DFT results

Within r²SCAN, Au7Al3 (space group C2/m) is found to have a volume per atom of 17.3 Å3/atom. Within HSE, tetragonal Ir9 Mo1 V2 (space group P4/mmm) is found to have a volume per atom of 13.8 Å3/atom. rhombohedral Pt (space group R-3m) (biaxially strained by +2% in the (0001) plane) was studied in HSE, where its volume per atom equals 15.5 Å3/atom. In experiments on unstrained Pt (Fm-3m), the volume is 15.08 Å³/atom (diffraction). orthorhombic Bi2 S4 Sb1 (space group Imma) was studied in r²SCAN, where its volume per atom equals 26.6 Å3/atom.